Calculated properties

[DFT-r2SCAN] ordered Sr₂Zn₀.₅Cd₀.₅Bi₂ in No. 8, biaxially strained by +3.6% in the (001) plane, cell otherwise fixed: E_strained − E_unstrained = 22.88 meV atom⁻¹, average in-plane normal stress (+ tensile, − compressive) = 2.672 GPa
[DD-RSH-CAM] Mg₃NiO₄ in No. 221, +1.5% [110] uniaxial strain: highest spin moment of any atom = 1.820 μB
[PET-OMat-S (machine-learned potential)] D022 VPt₃ in No. 139, +1.5% [110] uniaxial strain: volume per atom = 15.0 Å³/atom [experiment: unstrained VPt3 (I4/mmm): volume 14.58 Å³/atom (diffraction)]
[DFT (LDA)] CaMgIn2 in Fm-3m (remark: doubtful: it includes the strain energy of another functional's geometry): ΔEf = -0.37 eV per atom
[HSEsol] VMo in No. 65: volume per atom = 13.9 Å³/atom
[optB88-vdW] TiPt₂S₂Se₄ in No. 156, at 4 GPa: N(E) within ~0.2 eV of EF = 0.269 states/eV per atom
[DFT-PBEsol] ordered CaZnSi₀.₅Ge₀.₅ in No. 187 (remark: doubtful): phonon contribution to the basal-plane electrical resistivity at 300 K = 59.55 μΩ·cm, phonon-induced electrical resistivity in the c direction at 300 K = 171.5 μΩ·cm, e-ph coupling constant = 0.222, conduction-electron mean free path at 300 K = 16.90 nm
[rev-vdW-DF2] SbSCl in No. 156: volume per atom = 26.3 Å³/atom
[SevenNet-0 (machine-learned potential)] ordered Hf₀.₅Ti₁.₅GaN in No. 156: volume per atom = 13.9 Å³/atom
[DFT-r2SCAN] Ba2V3O9 in P21, +1.5% uniaxial strain along [001]: volume per atom = 15.1 Å³/atom [experiment: unstrained Ba2V3O9 (P21): volume 14.70 Å³/atom (diffraction)]
[DFT-PBEsol] ordered In₀.₈Ga₀.₂As₀.₂Sb₀.₈ in No. 160: N(E) within ~0.2 eV of EF = 0.044 states/eV per atom, Hill shear modulus = 22.56 GPa, VRH Young's modulus = 58.20 GPa, C11 = 79.34 GPa, C12 = 31.04 GPa, C13 = 26.74 GPa
[rSCAN] rock-salt ZnO in Fm-3m: calculated min. direct gap = 2.850 eV [experiment: ZnO (wurtzite, P63mc): band gap 3.4 eV (300 K)]
[DFT-PBEsol] α-TiAu: compression modulus = 162 GPa
[DFT-HSE06] Ga3Al2N4Sb in Cm (remark: doubtful: it includes the strain energy of another functional's geometry): ΔEf = -0.48 eV per atom
[r2SCAN+SOC] ordered Sn₂ZnS₁.₅Se₁.₅ in No. 156 (remark: doubtful: the gap is so narrow that the bands may be inverted): hole effective mass (harmonic mean over directions) = 0.376 m_e
[AM05] Ca₃ZnO₄ in No. 65: hole effective mass (harmonic mean over directions) = 0.964 m_e
[PBEsol+DMFT] cubic perovskite BaMoO₃ in No. 221, -0.5% [001] uniaxial strain: largest persistent d-electron local moment in the paramagnet = 0.576 μB, largest instantaneous d-shell magnetic moment = 1.801 μB, quasiparticle mass enhancement 1/Z = 1.599
[DFT-PBEsol] K2NaNbO4 in I-4: compression modulus = 32 GPa
[DFT-PBEsol] Au2ZnSiS2Te2 in C2: lowest zone-centre optic mode frequency (negative when imaginary) = 35.26 cm^-1
[DFT-HSE06] MgZrZn in No. 129, (001) biaxial strain, ε = +3.6% (remark: without LO-TO splitting): highest-frequency Γ mode without LO–TO splitting = 253 cm^-1
[AM05] ZrRuTe in F-43m: conduction-band effective mass = 0.35 m_e
[HSE12s] NiAl in No. 59: calculated band gap = 0.00 eV [experiment: NiAl (CsCl structure, Pm-3m): band gap 0 eV (metallic, no gap)]
[vdW-DF3-opt1] PbZn₄SSe₄ in No. 160: ΔEf = -0.59 eV per atom
[rev-vdW-DF2] Ru₄TiO₈ in No. 12: N(E) within ~0.4 eV of EF = 0.578 states/eV per atom
[DFT-HSE06] LiMn₃S₄F₂ in No. 164, -1% [11-20] uniaxial strain: N(E) within ~0.2 eV of EF = 0.128 states/eV per atom, degree of spin polarisation around EF = 100 %, highest spin moment of any atom = 4.277 μB
[r2SCANh] ordered In₀.₂₅Al₀.₇₅N in No. 156, +2% [0001] uniaxial strain: calculated band gap = 2.30 eV
[DD-r2SCANH] SrSe₃ in No. 113, with the lattice vectors of SrS₃: calculated min. direct gap = 1.982 eV
[OFR2] Se in R-3 (remark: doubtful: it includes the strain energy of another functional's geometry): ΔE (vs. C2/c phase) = -55.26 meV atom⁻¹
[DFT (LDA)] ordered Ga₀.₄Al₀.₆P in No. 44, with the lattice vectors of Ga₂Al₃As₅: calculated min. direct gap = 1.631 eV
[DFT-HSE06] Hf₂WCu in No. 123: N(E) within ~0.2 eV of EF = 0.682 states/eV per atom, mean Fermi speed = 5.421 10⁵ m/s
[PET-OMat-S+D3(BJ) (machine-learned potential)] CdIn₂GeSb₃As in No. 8: volume per atom = 31.6 Å³/atom
[DFT-PBEsol] Ca3Mg2Cu2As4 in P-3m1: compression modulus = 62 GPa